Computed values

Formula & Symmetry & System & Functional & Remark & Calculated energy gap [eV] & measured \\
\hline
TaNbB2 & P4/mmm & on the lattice of TaNbC2 & optB88-vdW & - & 0.00 & - \\
ferroelectric LiNbO3 & R3c & - & HSE06@PBE & - & 5.45 & optical gap 3.94 eV (ferroelectric, congruent, UV-VIS absorption) \\
Ge1 Ti1 & P6$_3$/mmc, no. 194 & - & DFT (LDA) & - & 0.00 & - \\
scheelite-type PbWO$_4$ & I4$_1$/a, no. 88 & - & DFT-PBEsol & - & 3.07 & band gap 4.7 eV (thermoluminescence and photocurrent) \\
rock-salt SrSe & Fm$\bar{3}$m, no. 225 & - & WC & - & 2.04 & band gap 3.81 eV (NaCl structure, 2 K, indirect, X-Gamma) \\
Al2 N4 Sc1 Y1 & P4mm, no. 99 & - & DFT-PBEsol & doubtful: the gap is so narrow that the bands may be crossed or inverted & 0.14 & - \\
C1 Mo2 N2 Zr1 & P3m1, no. 156 & on the lattice of Hf2ZrCN2 & DFT-r2SCAN & - & 0.00 & - \\
A7 Sb & - & - & DFT (LDA) & - & 0.00 & Sb (amorphous): band gap 0.1 eV \\